Computed values

Crystal & Space group & System & Functional & Remark & Work function [eV] & experiment \\
\hline
PtBi2 & I4/mmm & (100) surface, 5.1 Å film & PBEsol & - & 4.06 & - \\
Zr3Al & - & (111) film, about 8 Å thick & PBEsol & - & 4.09 & - \\
CuNi (001) & C2/m & 8.4 Å thick film & AM05 & - & 4.56 & - \\
NbWS2Se2 & Cm & sheet, 2 layers & PBE+D3(BJ) & doubtful & 5.81 & - \\
CoLiO2 (110) & P4/mmm & 4.2 Å thick film & PBE+U & doubtful & 4.57 & CoLiO2 (R-3m): work function = 4.36 eV (p-type) \\
HfN (11-20) & P63/mmc & 9.4 Å thick film & PBEsol & - & 4.08 & HfN (Fm-3m): work function = 3.7 eV \\
C & R-3m & sheet, 2 layers & r2SCAN+rVV10 & doubtful & 4.30 & C (graphene, P63/mmc): work function = 4.34 eV (monolayer, film) \\
In3K (110) & Fm-3m & 5.4 Å thick film & PBE & - & 2.63 & - \\
ReRu3 & P63/mmc & (0001) surface, 6.4 Å film & optB88-vdW & - & 5.19 & - \\
CsSeO4 (001) & I41/amd & 3.6 Å thick film & PBEsol & - & 7.37 & - \\
TiHfCSi (010) & Pmc21 & 4.8 Å thick film & r2SCAN & - & 4.24 & - \\
Ag5Li2 (100) & C2/m & 14.6 Å thick film & PBEsol & - & 3.65 & - \\
Cu2Co (001) & I4/mmm & 22.0 Å thick film & PBEsol & - & 4.75 & - \\
PdNi (11-20) & R-3m & 7.9 Å thick film & LDA & - & 5.10 & - \\
Pb7La3 (100) & Cmmm & 9.5 Å thick film & PBEsol & - & 3.55 & - \\
C49 TiSi2 & Cmcm & (001) surface, 7.1 Å film & PBEsol & - & 4.48 & TiSi2 (Fddd): work function = 3.95 eV \\
CoRu & R-3m & (11-20) surface, 7.7 Å film & LDA & - & 4.50 & - \\
PbGe5 (001) & C2/m & 9.8 Å thick film & r2SCAN+D3(BJ) & - & 4.71 & - \\
HfTe2 & - & free-standing 2D crystal & PBEsol & - & 4.77 & - \\
Bi2Sb2SeTe5 & - & Ge substituting for Sb in a sheet, 1 in 4 & r2SCAN+rVV10 & - & 5.31 & - \\
epsilon-InAu3 (100) & - & 4.7 Å thick film & PBE & - & 4.54 & - \\
GeSe & - & Al_Ge defect in a sheet, 25% Al-doped & MS2 & - & 3.70 & - \\
MoSTe & R3m & free-standing 2D crystal, 2-layer & LDA & doubtful & 6.08 & - \\
Zr3N2 (0001) & R-3c & 10.4 Å thick film & PBEsol & - & 4.48 & - \\